DFT results

| crystal | symmetry | case | lab value | method | computed band gap [eV] |
|---|---|---|---|---|---|
| NaInO₂ (sodium indate) | #166 | - | band gap 3.9 eV (powder) | HSE06+D3 | 3.80 |
| Cd₂Sb₂AsI | #15 | - | - | HSE06 hybrid DFT | 1.09 |
| ScNiB₄ | #55 | - | - | r2SCAN meta-GGA | 0.00 |
| AgRhTe₄ | #14 | - | - | r2SCAN meta-GGA | 0.00 |
| Ni₅O₆ | #12 | - | - | r2SCAN+U | 0.32 |
| LuMoO₄ | #13 | - | - | r2SCAN0 | 2.73 |
| NbWNi₆ | #25 | - | - | r2SCAN meta-GGA | 0.00 |
| IrSbSe₄ | #12 | - | - | HSE06 hybrid DFT | 0.98 |
| ScPt₂ | #141 | - | ScPt2 (Laves, Fd-3m): band gap 0 eV (a metal, no gap) | r2SCAN meta-GGA | 0.00 |
| RuBe4 | Cmcm | - | - | DFT (PBEsol) | 0.00 |
| SrBi₂O₆ | #162 | - | band gap 1.93 eV (PbSb2O6 type) | HSE06 hybrid DFT | 2.77 |
| AgMg₂AlS₄ | #31 | - | - | HSE06+D3 | 3.94 |
| LaHfSbO₆ | #149 | - | - | HSE06 hybrid DFT | 5.20 |
| BaGeS3 | P21/c | - | - | HSE06 hybrid DFT | 3.13 |
| MgO2 | Pa-3 | start: r²SCAN | MgO2 (Pa-3): optical gap 4.41 eV (nanostructure, UV-Vis absorption) | GW (G0W0 from r2SCAN) | 8.15 |
| CaZn₃O₄ | #8 | - | - | DD-r2SCANH with spin-orbit coupling | 4.00 |
| Gd₃In₅O₁₂ | #230 | - | - | HSE06 hybrid DFT | 3.40 |
| CaPbTeO₆ | #149 | - | - | DD-RSH-CAM with spin-orbit coupling | 4.86 |
| Ta₃C₂ | #71 | - | - | r2SCAN meta-GGA | 0.00 |
| NaLiSe | #62 | - | - | r2SCAN+rVV10 | 3.29 |
| PdSeS | #19 | - | PdSeS (alloy, Pbca): band gap 0.65 eV | HSE06+D3 | 0.73 |
| gamma-nitrogen (N) | - | - | N2 (Pa-3): optical gap 8.5 eV (film, 6 K, VUV absorption) | HSE06 hybrid DFT | 9.18 |
| tetradymite-type Sb2Te2Se | R-3m | - | band gap 0.34 eV (296 K, optical transmission) | HSE06 hybrid DFT | 0.21 |
| chalcopyrite AGS | #122 | - | band gap 2.73 eV | DD-r2SCANH with spin-orbit coupling | 2.59 |